First-principles data

We ran r2SCAN meta-GGA on hexagonal Ta4AlC3 (No. 194) and found that its a is 3.125 Å and its unit cell dimension c is 24.18 Å. As measured, it has a = 3.087, c = 23.7 Å (β (413 MAX phase)).

When tetragonal TiCu6GeSe8 (No. 119) is calculated with r2SCAN meta-GGA, the a is 7.829 Å and the unit cell dimension c is 11.10 Å.

We ran GGA-PBEsol on Fe6GaGe (P4/mmm) and found that its a is 3.999 Å, its unit cell dimension c is 5.643 Å, its density is 8.784 g/cm3, its ⟨dNN⟩ is 2.442 Å and its mean interatomic distance between germanium and its 8 nearest neighbouring atoms is 2.436 Å.

When orthorhombic CaMg5Ga2 (No. 71) is calculated with r2SCAN meta-GGA, the a is 4.131 Å, the lattice parameter b is 8.395 Å, the unit cell dimension c is 10.55 Å, the density is 2.732 g/cm3, the ⟨dNN⟩ is 2.819 Å and the smallest interatomic separation is 2.754 Å.

We ran r2SCAN meta-GGA on a substitutional K impurity at the Ca site in infinite-layer CaCuO2 (site fraction 1/8) and found that its a is 3.831 Å, its unit cell dimension c is 3.241 Å, its average distance from the impurity site to the 8 nearest atoms is 2.651 Å and its volumetric strain based on volume per atom is 1.597 %.

We ran r2SCAN meta-GGA on tetragonal CsMg4As3 (No. 123) and found that its a is 4.469 Å and its unit cell dimension c is 10.82 Å.

When a substitutional Zn impurity at the Cu site in orthorhombic CaCu2O4 (No. 53) (site fraction 1/8) is calculated with HSE06 hybrid DFT, the a is 5.278 Å, the lattice parameter b is 3.974 Å, the unit cell dimension c is 8.269 Å, the average distance from the impurity site to the 4 nearest atoms is 1.900 Å and the volumetric strain based on volume per atom is 0.746 %.

We ran r2SCAN meta-GGA on triclinic Ba8SrPt4 (No. 2) and found that its a is 4.601 Å, its lattice parameter b is 11.51 Å and its unit cell dimension c is 11.77 Å.

We ran r2SCAN meta-GGA on a substitutional N impurity at the C site in hexagonal V4ZnGeC2 (No. 187) (site fraction 1/8) and found that its a is 2.948 Å, its unit cell dimension c is 12.52 Å, its average distance from the impurity site to the 6 nearest atoms is 2.000 Å and its volumetric strain based on volume per atom is -0.301 %.

When a substitutional Si impurity at the Ge site in cubic Ca3GeN (No. 221) (site fraction 1/8) is calculated with r2SCAN meta-GGA, the a is 4.791 Å, the average distance from the impurity site to the 12 nearest atoms is 3.379 Å and the volumetric strain based on volume per atom is -0.058 %.

We ran r2SCAN meta-GGA on a substitutional Hf impurity at the Zr site (site 1 of 2) in hexagonal ZrPdAs (No. 194) (site fraction 1/16) and found that its a is 4.176 Å, its unit cell dimension c is 14.23 Å, its average distance from the impurity site to the 14 nearest atoms is 3.109 Å and its volumetric strain based on volume per atom is -0.178 %.

We ran r2SCAN+D3(BJ) on orthorhombic NbW3S6Se2 (No. 44) and found that its a is 3.245 Å, its lattice parameter b is 24.88 Å and its unit cell dimension c is 5.615 Å.

We ran r2SCAN meta-GGA on Sb substituting for P (site 3 of 3) in Al4NP3 (R3m) (1 in 12) and found that its a is 3.720 Å, its unit cell dimension c is 36.67 Å, its average distance from the impurity site to the 4 nearest atoms is 2.518 Å and its volumetric strain based on volume per atom is 2.589 %.

When MgYAu2 (P63/mmc) is calculated with r2SCAN meta-GGA, the a is 4.636 Å and the unit cell dimension c is 9.041 Å.

We ran GGA-PBEsol on wolframite-type GaTaO4 and found that its a is 4.598 Å, its lattice parameter b is 5.575 Å and its unit cell dimension c is 4.966 Å. When it is measured, a = 4.594, b = 5.572, c = 4.968 Å (powder XRD, on the paper's own axes).

When a substitutional O impurity at the N site in tetragonal InGaAl2N4 (No. 112) (site fraction 1/16) is calculated with r2SCAN meta-GGA, the a is 4.585 Å, the unit cell dimension c is 9.051 Å, the average distance from the impurity site to the 4 nearest atoms is 2.037 Å and the volumetric strain based on volume per atom is 0.893 %.

We ran r2SCAN meta-GGA on orthorhombic Hf5Co2Sb (No. 69) and found that its a is 9.906 Å, its lattice parameter b is 9.907 Å and its unit cell dimension c is 12.65 Å.

We ran r2SCAN+D3(BJ) on N substituting for Se (site 3 of 5) in Hf3Ti2Se10 (P-3m1) (1 in 30) and found that its a is 3.655 Å, its unit cell dimension c is 30.46 Å, its average distance from the impurity site to the 3 nearest atoms is 2.033 Å and its volumetric strain based on volume per atom is -1.763 %.

We ran GGA-PBEsol on cubic Cr4NiGaS8 (No. 216) and found that its a is 9.724 Å.

When rhombohedral Sc2Zr3Zn2 (No. 160) is calculated with r2SCAN meta-GGA, the a is 4.823 Å, the unit cell dimension c is 21.58 Å, the density is 5.664 g/cm3, the ⟨dNN⟩ is 2.826 Å and the smallest interatomic separation is 2.788 Å.

When a substitutional Cd impurity at the In site in tetragonal AgInTe2 (No. 122) (site fraction 1/8) is calculated with r2SCAN meta-GGA (remark: doubtful: the k-mesh, or the interpolation on it, may be too coarse), the a is 6.518 Å and the unit cell dimension c is 12.80 Å.

When a substitutional Pt impurity at the Ge site in tetragonal Hf2Ge (No. 140) (site fraction 1/8) is calculated with GGA-PBEsol, the a is 6.546 Å, the unit cell dimension c is 5.289 Å, the average distance from the impurity site to the 10 nearest atoms is 2.773 Å and the volumetric strain based on volume per atom is 0.582 %.

We ran r2SCAN+rVV10 on a substitutional Cr impurity at the Mn site in monoclinic Mn2GeBr6 (No. 12) (site fraction 1/8) and found that its a is 16.76 Å, its lattice parameter b is 3.891 Å, its unit cell dimension c is 7.774 Å, its average distance from the impurity site to the 6 nearest atoms is 2.680 Å and its volumetric strain based on volume per atom is 0.027 %.

We ran HSE06 hybrid DFT on a substitutional H impurity at the O site in cubic Mg2GeO4 (No. 227) (site fraction 1/32) and found that its a is 8.272 Å, its mean separation between the doped site and its nearest neighbour (NN) is 1.912 Å and its volumetric strain based on volume per atom is 0.893 %.